Computed values

Calculations on Li3SnSb3Te7 [R3] with HSE06 yield a calculated VBM–CBM gap of 0.67 eV. With DD-r2SCANH, we obtain for lithium chloride (LiCl3) [C2/m] a calculated VBM–CBM gap of 4.00 eV. With r2SCAN+rVV10, we obtain for lithium zinc silicide (Li6Zn5Si2) [R3m] a calculated VBM–CBM gap of 0.00 eV. Calculations on barium scandium protactinium oxide (Ba2ScPaO6) [Fm-3m] with HSE06 yield a calculated VBM–CBM gap of 5.43 eV. As measured, Cs2SnGeBr6 (alloy, Pm-3m) has a band gap of 1.9 eV (diffuse reflectance). Calculations on Cs2SnGeBr6 [Cm] with HSE06 yield a calculated VBM–CBM gap of 0.90 eV. With r2SCAN+D4, we obtain for Li4O2H2Se [C2/m] a calculated VBM–CBM gap of 3.10 eV. With r²SCAN, we obtain for CsAcC2O6 [R-3m] a calculated VBM–CBM gap of 4.72 eV. With HSE06, we obtain for Na2C2O4 [Fddd] a calculated VBM–CBM gap of 5.25 eV. Experimentally, ZnCN2 (I-42d) has a band gap of 4.32 eV (indirect gap). With HSE06, we obtain for zinc cyanamide [P3121] a calculated VBM–CBM gap of 4.63 eV. In experiments on Cu2WS4 (I-42m), the band gap is 2.1 eV (powder, diffuse reflectance). Calculations on I-copper tungsten sulfide with HSE06 yield a calculated VBM–CBM gap of 2.47 eV. Calculations on RhSeBr [P63mc] with HSE06 yield a calculated VBM–CBM gap of 1.84 eV. With r2SCAN+rVV10, we obtain for YH2Br [R-3m] a calculated VBM–CBM gap of 1.97 eV. With r²SCAN, we obtain for Li2PbSnF6 [R3m] a calculated VBM–CBM gap of 3.97 eV. With LDA, we obtain for cadmium aluminum bromide (CdAlBr4) [P-3] a calculated VBM–CBM gap of 2.47 eV. Calculations on barium mercury oxide (BaHgO2) [R-3m] with DD-r2SCANH with spin-orbit coupling yield a calculated VBM–CBM gap of 5.16 eV. Calculations on GaN2H6F3 [C2/m] with HSE06 yield a calculated VBM–CBM gap of 7.21 eV. With r²SCAN, we obtain for the Pd-Zn-Al compound Pd4ZnAl3 [R3] a calculated VBM–CBM gap of 0.00 eV. With HSE06, we obtain for potassium calcium rhodium hydride (KCaRhH6) [F-43m] a calculated VBM–CBM gap of 4.26 eV. With HSE06, we obtain for Cs2PoI6 [Fm-3m] a calculated VBM–CBM gap of 2.18 eV. With HSE06, we obtain for CdBaSbH [P-3m1] a calculated VBM–CBM gap of 1.30 eV. With PBE0, we obtain for CaSi2B2O8 [Pnma] a calculated VBM–CBM gap of 8.41 eV. With r²SCAN, we obtain for Mo2Ti3Si3N [P63/mcm] a calculated VBM–CBM gap of 0.00 eV. Calculations on K2S2O5 [P21/m] with HSE06 yield a calculated VBM–CBM gap of 4.75 eV. With HSE06, we obtain for potassium tin arsenide (K2SnAs2) [Ibam] a calculated VBM–CBM gap of 1.72 eV. With HSE06, we obtain for AlVO4 [Cmm2] a calculated VBM–CBM gap of 3.00 eV. With HSE06, we obtain for Tl2ZnGeO4 [I-4] a calculated VBM–CBM gap of 3.40 eV. In experiments on LiI (NaCl structure, Fm-3m), the band gap is 6.1 eV. With HSE06, we obtain for zincblende lithium iodide [F-43m] a calculated VBM–CBM gap of 5.47 eV. Experimentally, AgAlO2 (Pna21) has a band gap of 2.8 eV (powder). Calculations on silver aluminate [P63/mmc] with HSE06 yield a calculated VBM–CBM gap of 2.84 eV. Experimentally, AlAgGeSe4 (phase not stated) has a band gap of 2.02 eV. With HSE06, we obtain for AlAgGeSe4 [I-4] a calculated VBM–CBM gap of 1.42 eV. Calculations on Pb3NaSbS5 [P1] with HSE06 yield a calculated VBM–CBM gap of 1.31 eV. Calculations on magnesium scandium oxide (MgSc2O4) [Fd-3m] with DD-r2SCANH yield a calculated VBM–CBM gap of 7.06 eV. Calculations on ReO2N [Cmcm] with r2SCAN+rVV10 yield a calculated VBM–CBM gap of 1.34 eV.